Relaxed structures from a DFT study of Mn on Ba's site in BaTiO3 (P4mm)

They can include metastable forms and reference structures, such as a clean host or a free molecule. Learned potentials proposed many of the starting structures, and made any amorphous part.

A periodic cell (Ba11MnO36Ti12, charge +3, atomic moments summing to 2 μB), relaxed in r2SCAN with forces of up to 0.24 eV/Å left:
60
Lattice="-3.972 -7.944 -4.1134 3.972 -7.944 4.1134 -7.944 3.972 4.1134" pbc="T T T"
Ti -5.866 -6.005 -2.206
O -1.94 -11.952 -1.988
O -3.97 -9.976 -2.001
O -1.965 -7.953 -2.009
O -5.98 -7.945 -1.999
O -7.947 -5.938 -1.995
O -3.964 -5.925 -2.003
O -1.935 -3.926 -2.001
Ba -3.984 -7.949 -0.06
Ba -7.942 -3.986 -0.013
Ba -3.979 -3.992 -0.013
Ba -0.026 -3.979 -0.021
O -2.012 -13.863 0.111
O -1.995 -9.926 0.138
O -9.9 -6.006 0.111
O -5.963 -5.978 0.137
O -1.988 -5.975 0.107
O -5.963 -1.969 0.123
O -2.003 -2.004 0.079
O -5.98 -9.963 0.218
Ti -2.046 -6.006 1.922
Ti -9.988 -5.9 1.902
Ti -6.026 -5.948 1.949
Ti -9.951 -2.061 1.909
Ti -6.002 -2.008 1.94
Ti -1.954 -1.954 1.868
Ti -1.994 -9.963 1.956
Ti 1.876 -10.007 1.993
Ti -5.847 -9.859 2.025
Ti 1.861 -5.881 1.998
O -1.967 -11.895 2.116
O -3.979 -9.959 2.135
O 0.008 -9.884 2.108
O -6.003 -7.971 2.146
O -1.996 -7.933 2.121
O -3.96 -5.972 2.103
O 0.003 -5.98 2.12
O -7.926 -5.949 2.113
O -5.947 -3.965 2.084
O -1.969 -3.961 2.084
O -7.934 -1.998 2.103
O -3.955 -1.956 2.087
O -6.002 0.027 2.134
O -6.125 -11.916 2.326
O 2.157 -7.935 2.306
Ba -3.955 -3.948 3.909
Ba -7.951 -7.948 4.102
Ba -3.963 -7.915 4.108
Ba 0.005 -7.947 4.11
Ba -7.96 -3.968 4.071
Ba -0.023 -3.953 4.097
Ba -3.959 -0.035 4.107
O -5.924 -9.894 4.231
O -5.925 -5.901 4.285
O -2.009 -5.913 4.312
O -5.933 -2.028 4.291
Ti -1.852 -6.027 6.129
O -3.974 -5.678 6.386
O -3.971 -2.253 6.393
Mn -3.978 -3.969 6.947

A periodic cell (Ba11MnO36Ti12, charge +3, atomic moments summing to 3.7 μB), relaxed in r2SCAN with forces of up to 0.12 eV/Å left:
60
Lattice="-3.972 -7.944 -4.1134 3.972 -7.944 4.1134 -7.944 3.972 4.1134" pbc="T T T"
Ti -5.871 -5.993 -2.21
O -1.939 -11.954 -1.991
O -3.967 -9.97 -2.002
O -1.973 -7.952 -2.008
O -5.974 -7.945 -2
O -7.945 -5.943 -1.994
O -3.964 -5.934 -2.005
O -1.936 -3.923 -2.004
Ba -3.982 -7.952 -0.054
Ba -0.015 -11.926 -0.015
Ba -7.944 -3.984 -0.008
Ba -3.995 -3.99 -0.031
O -2.009 -13.866 0.112
O -1.997 -9.928 0.137
O -9.903 -6.003 0.114
O -5.962 -5.982 0.133
O -1.99 -5.969 0.106
O -5.964 -1.966 0.119
O -2 -2.006 0.077
O -5.978 -9.965 0.218
Ti -6.022 -5.95 1.945
Ti -2.043 -6.006 1.922
Ti -9.98 -5.9 1.902
Ti -9.955 -2.058 1.906
Ti -6.008 -2.003 1.935
Ti -1.949 -1.955 1.863
Ti -1.992 -9.959 1.956
Ti 1.874 -10.001 1.991
Ti -5.845 -9.863 2.026
Ti 1.86 -5.885 1.998
O -1.972 -11.896 2.116
O -3.98 -9.958 2.13
O 0.01 -9.889 2.103
O -6.004 -7.974 2.142
O -1.996 -7.931 2.119
O -7.925 -5.951 2.115
O -3.959 -5.967 2.099
O 0.004 -5.976 2.112
O -5.941 -3.961 2.088
O -1.976 -3.955 2.084
O -7.933 -1.996 2.109
O -3.952 -1.956 2.088
O -6 0.029 2.133
O -6.127 -11.916 2.338
O 2.158 -7.935 2.315
Ba -3.96 -3.959 3.926
Ba -3.962 -7.915 4.108
Ba 0.01 -7.944 4.098
Ba -7.958 -3.978 4.078
Ba -0.016 -3.962 4.1
Ba -7.961 0.001 4.09
Ba -3.961 -0.031 4.115
O -5.929 -9.891 4.231
O -5.927 -5.91 4.281
O -2.006 -5.911 4.313
O -5.932 -2.024 4.289
Ti -1.851 -6.022 6.131
O -3.974 -5.671 6.389
O -3.97 -2.263 6.396
Mn -3.98 -3.97 6.97

A periodic cell (Ba11MnO36Ti12, charge +1, atomic moments summing to 3.8 μB), relaxed in r2SCAN with forces of up to 0.15 eV/Å left:
60
Lattice="-3.972 -7.944 -4.1134 3.972 -7.944 4.1134 -7.944 3.972 4.1134" pbc="T T T"
Ti -5.863 -6.017 -2.182
O -1.951 -11.941 -1.983
O -3.953 -9.959 -1.972
O -5.97 -7.934 -1.967
O -1.942 -7.945 -1.976
O -7.967 -5.933 -1.982
O -3.954 -5.924 -1.98
O -1.946 -3.935 -1.998
Ba -0.015 -11.94 -0.016
Ba -3.962 -7.946 -0.035
Ba -7.957 -3.989 -0.016
Ba -3.971 -3.986 -0.009
Ba -0.02 -3.964 -0.014
O -2.011 -13.867 0.139
O -1.984 -9.925 0.147
O -9.898 -5.995 0.138
O -5.957 -5.975 0.138
O -1.975 -5.969 0.122
O -5.957 -1.974 0.126
O -2.003 -2.01 0.114
O -5.972 -9.95 0.195
Ti -2.025 -5.978 1.948
Ti -9.994 -5.894 1.93
Ti -9.939 -2.054 1.932
Ti -1.947 -1.948 1.905
Ti -1.981 -9.955 1.974
Ti -5.891 -9.862 2.017
Ti -6.018 -5.949 1.963
Ti 1.916 -5.881 2.001
Ti -5.971 -1.999 1.956
O -1.961 -11.884 2.135
O -3.988 -9.956 2.133
O 0.033 -9.895 2.117
O -5.981 -7.966 2.141
O -1.981 -7.939 2.137
O -7.912 -5.957 2.13
O -3.949 -5.973 2.107
O 0.041 -5.993 2.129
O -5.951 -3.968 2.099
O -1.96 -3.975 2.113
O -7.924 -1.99 2.122
O -3.97 -1.968 2.103
O -5.987 0.025 2.132
O -6.11 -11.914 2.286
O -7.931 -10.089 2.285
O 2.152 -7.939 2.278
Ba -3.96 -3.96 3.915
Ba -3.951 -7.925 4.112
Ba 0.036 -7.948 4.108
Ba -7.94 -3.97 4.107
Ba -0.002 -3.969 4.111
Ba -3.966 -0.021 4.107
O -5.911 -9.894 4.25
O -5.921 -5.929 4.271
O -1.996 -5.926 4.287
O -5.923 -2.01 4.278
Ti -6.011 -6.033 6.108
Ti -1.893 -6.023 6.12
O -3.968 -5.798 6.387
Mn -3.973 -3.975 6.919

A periodic cell (Ba11MnO36Ti12, charge -1), relaxed in r2SCAN with forces of up to 0.11 eV/Å left:
60
Lattice="-3.972 -7.944 -4.1134 3.972 -7.944 4.1134 -7.944 3.972 4.1134" pbc="T T T"
Ti -5.958 -6.011 -2.188
O -1.963 -11.951 -1.987
O -3.961 -9.981 -1.98
O -5.955 -7.96 -1.966
O -1.951 -7.951 -1.976
O -7.902 -5.99 -1.992
O -3.951 -5.917 -1.973
O -1.953 -3.931 -1.999
Ba -0.028 -11.935 0.001
Ba -3.997 -7.967 -0.028
Ba -7.924 -3.984 0.02
Ba -3.991 -3.978 -0.025
O -2.027 -13.857 0.119
O -1.988 -9.922 0.129
O -9.894 -6.012 0.114
O -5.963 -5.984 0.129
O -1.983 -5.97 0.101
O -5.962 -1.962 0.107
O -2.013 -2.021 0.092
O -5.971 -9.982 0.193
Ti -2.017 -5.975 1.937
Ti -9.999 -5.911 1.921
Ti -10.006 -2.044 1.924
Ti -1.956 -1.937 1.889
Ti -5.982 -9.994 2.05
Ti -2.048 -9.95 1.976
Ti 1.914 -9.938 2
Ti -6.018 -6.008 1.969
Ti 1.919 -5.947 2.005
Ti -6.002 -1.961 1.957
O -1.967 -11.895 2.129
O -3.939 -9.894 2.128
O 0.025 -9.889 2.117
O -5.987 -7.937 2.147
O -1.965 -7.922 2.13
O -7.941 -5.962 2.116
O -3.957 -5.982 2.084
O 0.015 -5.981 2.109
O -5.972 -3.964 2.075
O -1.959 -3.988 2.081
O -7.934 -1.984 2.107
O -3.961 -1.96 2.075
O -5.984 0.006 2.131
O -5.825 -11.925 2.288
O 2.084 -7.941 2.255
Ba -3.988 -3.959 3.836
Ba -3.981 -7.91 4.111
Ba 0.003 -7.928 4.115
Ba -7.948 -3.972 4.087
Ba -0.016 -3.967 4.097
Ba -7.962 0.018 4.084
Ba -3.979 -0.044 4.102
O -5.927 -9.885 4.226
O -5.953 -5.915 4.246
O -1.992 -5.905 4.281
O -5.957 -2.019 4.253
Ti -1.975 -5.919 6.145
O -3.969 -5.797 6.273
O -3.991 -2.111 6.284
Mn -3.834 -3.951 6.667

A periodic cell (Ba11MnO36Ti12, atomic moments summing to 1 μB), relaxed in r2SCAN with forces of up to 0.18 eV/Å left:
60
Lattice="-3.972 -7.944 -4.1134 3.972 -7.944 4.1134 -7.944 3.972 4.1134" pbc="T T T"
Ti -5.924 -6.011 -2.195
O -1.963 -11.945 -1.991
O -3.959 -9.966 -1.98
O -5.973 -7.94 -1.982
O -1.946 -7.944 -1.981
O -7.943 -5.951 -1.99
O -3.955 -5.921 -1.984
O -1.952 -3.94 -2.004
Ba -0.022 -11.935 -0.012
Ba -3.988 -7.95 -0.045
Ba -7.963 -3.983 -0.017
Ba -3.992 -3.98 -0.03
O -2.028 -13.859 0.124
O -1.993 -9.923 0.136
O -9.888 -6.005 0.121
O -5.962 -5.976 0.133
O -1.98 -5.968 0.102
O -5.956 -1.969 0.109
O -2.01 -2.016 0.089
O -5.963 -9.942 0.189
Ti -2.03 -5.974 1.931
Ti -10.01 -5.9 1.915
Ti -9.995 -2.047 1.917
Ti -6.001 -1.999 1.948
Ti -1.966 -1.939 1.879
Ti -2.022 -9.954 1.97
Ti -5.943 -9.907 2.019
Ti -6.025 -5.975 1.963
Ti 1.914 -5.911 1.985
O -1.972 -11.895 2.125
O -3.972 -9.935 2.13
O 0.028 -9.901 2.105
O -5.975 -7.951 2.142
O -1.977 -7.938 2.12
O -7.926 -5.958 2.122
O -3.951 -5.973 2.092
O 0.025 -5.984 2.106
O -5.95 -3.967 2.088
O -1.96 -3.985 2.091
O -7.915 -1.984 2.109
O -3.949 -1.969 2.085
O -5.969 0.015 2.123
O -6.009 -11.915 2.239
O -7.934 -10.041 2.219
O 2.096 -7.942 2.247
Ba -3.957 -3.957 3.905
Ba -3.97 -7.92 4.105
Ba 0.016 -7.941 4.091
Ba -7.945 -3.973 4.089
Ba -0.018 -3.966 4.094
Ba -7.96 0.019 4.082
Ba -3.973 -0.026 4.099
O -5.913 -9.884 4.232
O -5.932 -5.921 4.248
O -1.989 -5.936 4.275
O -5.936 -2.013 4.256
Ti -6.019 -6.006 6.096
Ti -1.939 -5.997 6.114
O -3.954 -5.843 6.321
Mn -3.944 -3.973 6.83

A periodic cell (Ba11MnO36Ti12, atomic moments summing to 2.9 μB), relaxed in r2SCAN with forces of up to 0.18 eV/Å left:
60
Lattice="-3.972 -7.944 -4.1134 3.972 -7.944 4.1134 -7.944 3.972 4.1134" pbc="T T T"
Ti -5.878 -5.998 -2.176
O -1.951 -11.945 -1.984
O -3.948 -9.96 -1.965
O -5.967 -7.941 -1.966
O -1.944 -7.948 -1.977
O -7.967 -5.94 -1.983
O -3.94 -5.931 -1.975
O -1.94 -3.938 -1.995
Ba -3.964 -7.942 -0.051
Ba -0.012 -11.941 -0.002
Ba -7.954 -3.983 -0.004
Ba -3.975 -3.986 -0.009
Ba -0.01 -3.95 -0.005
O -2.015 -13.865 0.124
O -1.983 -9.926 0.138
O -9.894 -5.994 0.126
O -5.961 -5.975 0.131
O -1.972 -5.967 0.117
O -5.957 -1.971 0.115
O -2.001 -2.008 0.102
O -5.974 -9.95 0.194
Ti -9.985 -5.895 1.933
Ti -9.954 -2.051 1.932
Ti -1.941 -1.941 1.909
Ti 1.931 -10.004 2.002
Ti -5.889 -9.866 2.024
Ti -1.983 -9.947 1.981
Ti -6.002 -5.955 1.965
Ti -2.017 -5.978 1.954
Ti 1.917 -5.884 2.01
Ti -5.97 -2.002 1.956
O -1.962 -11.901 2.133
O -3.992 -9.957 2.131
O 0.04 -9.894 2.117
O -5.988 -7.963 2.139
O -1.984 -7.937 2.133
O -7.92 -5.963 2.136
O -3.969 -5.975 2.109
O 0.037 -5.995 2.124
O -5.956 -3.969 2.097
O -1.963 -3.979 2.108
O -7.923 -1.984 2.129
O -3.98 -1.964 2.104
O -5.988 0.023 2.128
O -6.107 -11.916 2.29
O -7.936 -10.095 2.286
O 2.155 -7.941 2.277
Ba -3.954 -3.961 3.925
Ba -3.953 -7.923 4.11
Ba 0.044 -7.947 4.111
Ba -7.938 -3.974 4.098
Ba -0.008 -3.964 4.108
Ba -3.962 -0.021 4.106
O -5.911 -9.893 4.237
O -5.921 -5.928 4.271
O -1.995 -5.928 4.288
O -5.924 -2.011 4.28
Ti -1.897 -6.022 6.128
O -3.966 -5.793 6.385
Mn -3.97 -3.975 6.92

A periodic cell (Ba11MnO36Ti12, charge +2, atomic moments summing to 2.9 μB), relaxed in r2SCAN:
60
Lattice="-3.972 -7.944 -4.1134 3.972 -7.944 4.1134 -7.944 3.972 4.1134" pbc="T T T"
Ti -5.867 -6.025 -2.201
O -1.958 -11.929 -1.996
O -3.964 -9.95 -1.988
O -5.984 -7.926 -1.99
O -1.952 -7.945 -1.992
O -7.987 -5.907 -1.993
O -3.96 -5.927 -2.002
O -1.948 -3.951 -2.009
Ba -3.976 -7.942 -0.055
Ba -0.025 -11.927 -0.014
Ba -7.951 -3.99 -0.015
Ba -3.989 -3.995 -0.014
Ba -0.021 -3.968 -0.013
O -2.023 -13.87 0.118
O -1.995 -9.922 0.141
O -9.907 -5.98 0.115
O -5.966 -5.974 0.125
O -1.981 -5.972 0.113
O -5.963 -1.976 0.115
O -2.013 -2.003 0.087
O -5.99 -9.944 0.203
Ti -2.045 -5.995 1.936
Ti -10.015 -5.884 1.909
Ti -6.032 -5.936 1.945
Ti -9.956 -2.068 1.912
Ti -5.989 -2.016 1.938
Ti -1.968 -1.958 1.881
Ti -1.992 -9.962 1.962
Ti -5.9 -9.819 2.017
Ti 1.91 -5.84 2.002
O -1.964 -11.879 2.12
O -4.007 -9.971 2.127
O 0.04 -9.878 2.112
O -5.99 -7.957 2.136
O -1.991 -7.94 2.129
O -7.919 -5.956 2.118
O -3.955 -5.974 2.094
O 0.045 -6.014 2.121
O -5.955 -3.97 2.09
O -1.957 -3.97 2.094
O -7.923 -1.99 2.112
O -3.964 -1.968 2.087
O -5.987 0.015 2.121
O -7.938 -10.094 2.321
Ba -3.956 -3.96 3.901
Ba -3.956 -7.929 4.098
Ba 0.015 -7.947 4.108
Ba -7.949 -3.974 4.089
Ba -0.025 -3.965 4.098
Ba -3.97 -0.012 4.09
O -5.916 -9.908 4.23
O -5.917 -5.924 4.279
O -2.016 -5.928 4.291
O -5.917 -2.014 4.286
Ti -6.017 -6.076 6.107
Ti -1.906 -6.06 6.117
O -3.974 -5.789 6.419
O -5.696 -3.966 6.386
O -2.241 -3.971 6.386
Mn -3.973 -3.973 6.95

A periodic cell (Ba11MnO36Ti12, charge +2, atomic moments summing to 2.9 μB), relaxed in r2SCAN with forces of up to 0.22 eV/Å left:
60
Lattice="-3.972 -7.944 -4.1134 3.972 -7.944 4.1134 -7.944 3.972 4.1134" pbc="T T T"
Ti -5.82 -6.04 -2.127
O -3.889 -9.96 -1.974
O -3.909 -5.91 -1.973
O -5.897 -7.928 -1.808
Ba -3.931 -7.964 -0.007
Ba -7.907 -4.006 -0.046
Ba -3.983 -3.958 -0.021
O -5.97 -9.958 0.143
O -1.938 -9.937 0.099
O -9.889 -5.96 0.087
O -5.921 -5.943 0.075
O -1.95 -5.942 0.084
O -5.955 -1.996 0.078
O -1.751 -1.492 0.075
Ti -1.955 -9.935 1.914
Ti -6.012 -6.026 1.935
Ti -9.986 -5.854 1.89
Ti -2.02 -5.915 1.899
Ti -9.938 -2.064 1.889
Ti -6.02 -2.016 1.931
O -1.973 -11.993 1.986
Ti -5.855 -10.037 1.991
O -1.963 -3.895 1.982
O -3.87 -1.902 2.006
Ti -1.965 -1.864 1.972
O -3.937 1.936 2.029
O -5.787 -11.895 2.093
O 0.031 -9.973 2.091
O -3.95 -9.914 2.084
O -9.823 -7.99 2.106
O -6.014 -7.957 2.082
O -1.943 -7.952 2.068
O 1.851 -7.933 2.095
O -3.926 -5.964 2.059
O -7.887 -5.936 2.08
O 0.035 -5.91 2.098
O -9.872 -3.952 2.105
O -5.914 -3.909 2.089
O -7.917 -1.976 2.075
O -9.832 0.071 2.105
O -6.052 0.104 2.083
Ba -7.954 -8.034 4.047
Ba -3.929 -7.944 4.035
Ba -7.946 -3.964 4.044
Ba -3.937 -3.952 3.989
Ba -7.966 0.111 4.049
Ba -0.108 -7.929 4.088
Ba 0.02 -3.971 4.051
Ba -3.965 0.01 4.053
O -5.914 -9.9 4.198
O 2.231 -6.428 4.201
O -5.924 -5.973 4.176
O -2.026 -5.894 4.246
O -5.926 -1.942 4.166
Ti -6.036 -6.059 5.98
Ti -6.054 -1.865 5.974
Ti -1.865 -5.919 6.091
O -4.086 -5.44 6.399
O -4.084 -2.471 6.397
Mn -4.764 -3.964 7.384

A periodic cell (Ba25MnO78Ti26, charge +1, atomic moments summing to 3.8 μB), relaxed in r2SCAN:
130
Lattice="11.9159 3.972 0 0 11.9159 -4.1134 3.972 0 12.3402" pbc="T T T"
Ti 1.922 10.002 -2.193
Ti 9.917 9.992 -2.155
Ti 9.968 13.971 -2.199
Ti 5.927 9.929 -2.149
O 0.025 5.935 -2
O 1.997 7.91 -2.001
O 5.983 7.913 -1.998
O 4.005 9.917 -2.001
O 7.985 9.901 -2.005
O 2.019 11.908 -1.98
O 5.982 11.901 -2.003
O 9.952 11.886 -2.004
O 7.957 13.899 -2.002
O 11.925 13.867 -1.98
Ba 3.994 3.973 0
Ba 7.975 3.967 -0.008
Ba 3.973 7.942 -0.024
Ba 7.953 7.944 -0.017
Ba 11.926 7.915 -0.014
Ba 3.985 11.912 -0.041
Ba 7.964 11.919 -0.034
Ba 11.918 11.906 -0.014
O 2.029 2.008 0.117
O 5.971 1.979 0.11
O 1.997 5.948 0.109
O 5.973 5.955 0.113
O 9.913 5.981 0.118
O 1.984 9.927 0.114
O 5.979 9.921 0.107
O 9.943 9.92 0.114
O 9.943 13.909 0.134
Ti 1.956 1.942 1.914
Ti 9.998 5.912 1.912
Ti 1.982 9.895 1.939
Ti 5.982 9.904 1.941
Ti 5.967 1.981 1.954
Ti 2.008 5.92 1.951
Ti 6 5.944 1.954
Ti 9.951 9.895 1.953
Ti 9.94 13.884 1.961
O 3.991 1.976 2.109
O 1.99 3.984 2.108
O 5.965 3.974 2.108
O 9.916 3.971 2.132
O 3.97 5.968 2.112
O 7.939 5.956 2.112
O 11.925 5.984 2.131
O 1.99 7.964 2.115
O 5.967 7.955 2.114
O 9.94 7.956 2.112
O 3.983 9.934 2.093
O 7.947 9.934 2.115
O 11.92 9.938 2.112
O 5.975 11.93 2.095
O 9.931 11.934 2.12
O 11.926 13.914 2.124
Ba 3.983 11.915 3.909
Ba 3.975 3.957 4.068
Ba 7.958 3.971 4.087
Ba 11.918 3.973 4.081
Ba 3.982 7.938 4.072
Ba 7.972 7.929 4.076
Ba 11.924 7.943 4.086
Ba 7.961 11.911 4.077
Ba 11.924 11.906 4.074
O 1.984 1.992 4.238
O 5.975 1.994 4.225
O 5.96 5.964 4.241
O 9.937 9.939 4.245
O 13.911 9.937 4.247
O 9.941 5.961 4.252
O 5.941 9.958 4.263
O 9.938 13.904 4.251
O 13.936 13.932 4.273
Ti 5.978 1.967 6.055
Ti 5.972 5.911 6.076
Ti 9.939 5.946 6.08
Ti 13.898 5.933 6.061
Ti 6.044 9.857 6.096
Ti 9.991 9.925 6.084
Ti 13.942 9.878 6.084
Ti 13.849 13.828 6.102
Ti 9.938 13.897 6.084
O 3.984 2.005 6.211
O 7.944 2.004 6.235
O 5.964 3.989 6.231
O 9.939 3.993 6.244
O 13.903 3.99 6.213
O 3.975 5.964 6.234
O 7.939 5.98 6.232
O 11.928 5.978 6.24
O 5.928 7.977 6.229
O 9.928 7.97 6.237
O 13.907 7.965 6.235
O 7.92 9.973 6.226
O 11.92 9.951 6.23
O 9.949 11.93 6.239
O 13.944 11.953 6.231
O 11.947 13.934 6.226
O 3.977 10.082 6.374
O 5.81 11.902 6.383
Mn 3.984 11.907 6.9
Ba 3.979 3.97 8.204
Ba 7.953 3.978 8.199
Ba 11.92 3.974 8.196
Ba 7.956 7.939 8.217
Ba 11.915 7.947 8.21
Ba 3.978 7.974 8.215
Ba 7.931 11.908 8.222
Ba 11.913 11.906 8.23
O 5.964 5.953 8.348
O 9.938 9.921 8.345
O 13.919 9.926 8.339
O 13.881 13.87 8.344
O 5.944 1.954 8.382
O 13.941 5.925 8.379
O 9.94 5.95 8.358
O 5.992 9.896 8.351
Ti 6.029 2.052 10.217
Ti 5.922 6.024 10.192
Ti 9.884 5.953 10.198
Ti 13.841 6.024 10.214
O 7.936 1.94 10.342
O 5.938 3.913 10.341
O 7.965 5.93 10.34
O 11.961 5.904 10.339
O 13.956 7.89 10.337
O 9.931 3.948 10.351
O 3.99 1.816 10.491
O 14.073 3.963 10.498

A periodic cell (Ba25MnO78Ti26, charge +2, atomic moments summing to 2.9 μB), relaxed in r2SCAN with forces of up to 0.11 eV/Å left:
130
Lattice="11.9159 3.972 0 0 11.9159 -4.1134 3.972 0 12.3402" pbc="T T T"
Ti 5.94 9.922 -2.154
Ti 1.936 9.986 -2.203
Ti 9.932 9.984 -2.153
Ti 9.979 13.955 -2.207
O 1.996 7.932 -2.004
O 5.979 7.929 -2
O 3.999 9.928 -2.004
O 7.971 9.915 -2.003
O 11.931 9.922 -1.997
O 2.022 11.92 -1.988
O 5.978 11.918 -2.005
O 9.948 11.908 -2.005
O 7.957 13.911 -2.006
O 11.928 13.881 -1.988
Ba 3.993 3.984 -0.004
Ba 7.979 3.975 -0.01
Ba 11.928 7.928 -0.012
Ba 3.971 7.952 -0.035
Ba 7.952 7.953 -0.022
Ba 3.983 11.915 -0.046
Ba 7.966 11.926 -0.035
Ba 11.921 11.918 -0.02
O 2.032 2.018 0.11
O 5.973 1.987 0.111
O 1.999 5.956 0.116
O 5.974 5.962 0.115
O 9.915 5.99 0.11
O 1.987 9.929 0.122
O 5.978 9.925 0.109
O 9.944 9.927 0.119
O 9.948 13.907 0.14
Ti 1.958 1.939 1.905
Ti 9.995 5.912 1.904
Ti 1.98 9.912 1.938
Ti 5.976 9.92 1.934
Ti 5.973 1.978 1.95
Ti 2.001 5.937 1.951
Ti 5.995 5.957 1.952
Ti 9.943 9.912 1.953
Ti 9.94 13.898 1.961
O 3.992 1.991 2.107
O 1.999 3.982 2.113
O 5.971 3.978 2.11
O 9.918 3.978 2.124
O 3.987 5.962 2.114
O 7.949 5.959 2.113
O 11.929 5.988 2.123
O 1.999 7.943 2.121
O 5.978 7.945 2.117
O 9.945 7.951 2.116
O 3.992 9.917 2.094
O 7.955 9.918 2.119
O 11.931 9.928 2.117
O 5.98 11.909 2.095
O 9.939 11.911 2.124
O 11.934 13.894 2.129
Ba 3.984 11.911 3.915
Ba 3.978 3.953 4.08
Ba 7.966 3.969 4.094
Ba 11.919 3.969 4.074
Ba 3.987 7.934 4.083
Ba 7.979 7.919 4.091
Ba 11.925 7.937 4.098
Ba 7.964 11.912 4.081
Ba 11.927 11.904 4.085
O 1.986 1.985 4.241
O 5.978 1.99 4.229
O 5.967 5.953 4.249
O 9.95 5.952 4.258
O 5.95 9.95 4.274
O 9.946 9.93 4.253
O 13.92 9.927 4.253
O 9.944 13.898 4.258
O 13.944 13.923 4.281
Ti 5.978 1.979 6.052
Ti 5.972 5.914 6.08
Ti 9.942 5.948 6.08
Ti 13.898 5.942 6.057
Ti 6.048 9.855 6.107
Ti 9.986 9.924 6.087
Ti 13.936 9.882 6.084
Ti 13.854 13.828 6.109
Ti 9.939 13.895 6.088
O 3.991 1.989 6.211
O 7.953 1.986 6.237
O 5.972 3.968 6.232
O 9.947 3.972 6.246
O 13.909 3.969 6.213
O 3.988 5.951 6.237
O 7.949 5.965 6.236
O 11.935 5.964 6.244
O 13.917 7.948 6.237
O 5.938 7.965 6.23
O 9.938 7.957 6.239
O 11.938 9.945 6.232
O 7.937 9.967 6.228
O 9.958 11.925 6.239
O 13.953 11.942 6.232
O 11.953 13.932 6.23
O 3.988 10.081 6.377
O 5.82 11.909 6.381
Mn 3.99 11.909 6.898
Ba 3.984 3.969 8.206
Ba 7.958 3.971 8.199
Ba 11.927 3.966 8.197
Ba 7.965 7.932 8.217
Ba 11.92 7.948 8.208
Ba 3.986 7.967 8.216
Ba 7.938 11.909 8.222
Ba 11.916 11.898 8.23
O 6.001 9.897 8.342
O 9.941 9.923 8.346
O 13.92 9.926 8.348
O 13.883 13.871 8.338
O 5.945 1.954 8.392
O 9.946 5.947 8.364
O 13.944 5.927 8.39
O 5.967 5.951 8.354
Ti 6.031 2.059 10.223
Ti 9.895 5.947 10.199
Ti 5.939 6.021 10.191
Ti 13.842 6.025 10.223
O 7.94 1.948 10.345
O 5.936 3.939 10.343
O 7.957 5.939 10.34
O 11.955 5.912 10.34
O 13.951 7.91 10.34
O 9.933 3.958 10.352
O 3.991 1.823 10.494
O 14.074 3.968 10.499

A periodic cell (Ba11MnO36Ti12, charge +1, net moment 4 μB), relaxed in HSE06 with forces of up to 0.19 eV/Å left:
60
Lattice="-3.972 -7.944 -4.1134 3.972 -7.944 4.1134 -7.944 3.972 4.1134" pbc="T T T"
Ti -5.858 -6.024 -2.194
O -1.948 -11.95 -1.97
O -3.95 -9.958 -1.965
O -5.975 -7.931 -1.963
O -1.942 -7.945 -1.968
O -7.975 -5.93 -1.974
O -3.951 -5.923 -1.969
O -1.943 -3.926 -1.985
Ba -3.974 -7.945 -0.052
Ba -7.953 -3.986 -0.02
Ba -3.985 -3.98 -0.023
O -1.977 -5.973 0.149
O -5.96 -1.97 0.149
O -2.011 -2.015 0.142
O -2.017 -13.859 0.172
O -5.97 -9.946 0.221
O -1.987 -9.926 0.175
O -9.889 -6.002 0.165
O -5.96 -5.976 0.165
Ti -2.034 -5.984 1.934
Ti -10.007 -5.892 1.913
Ti -6.033 -5.947 1.945
Ti -9.944 -2.06 1.913
Ti -5.981 -2.002 1.932
Ti -1.952 -1.949 1.889
Ti -1.982 -9.96 1.958
Ti -5.886 -9.856 2
Ti 1.909 -5.876 1.982
O -1.964 -11.875 2.137
O -3.988 -9.956 2.138
O 0.039 -9.892 2.122
O -5.977 -7.969 2.15
O -1.983 -7.936 2.136
O -7.903 -5.959 2.141
O -3.943 -5.974 2.11
O 0.05 -5.997 2.13
O -5.945 -3.967 2.106
O -1.962 -3.976 2.11
O -7.917 -1.99 2.137
O -3.969 -1.968 2.111
O -5.986 0.029 2.137
O -6.103 -11.914 2.291
O -7.926 -10.086 2.289
O 2.156 -7.938 2.282
Ba -3.949 -3.961 3.867
Ba -7.954 -7.973 4.091
Ba -3.949 -7.926 4.101
Ba 0.036 -7.949 4.089
Ba -7.935 -3.973 4.088
Ba -0.016 -3.974 4.083
Ba -7.96 0.017 4.09
Ba -3.967 -0.019 4.088
O -5.9 -9.89 4.278
O -5.919 -5.93 4.292
O -1.994 -5.932 4.311
O -5.922 -2.008 4.301
Ti -6.016 -6.038 6.087
Ti -1.888 -6.03 6.101
O -3.966 -5.799 6.392
Mn -3.967 -3.974 6.86
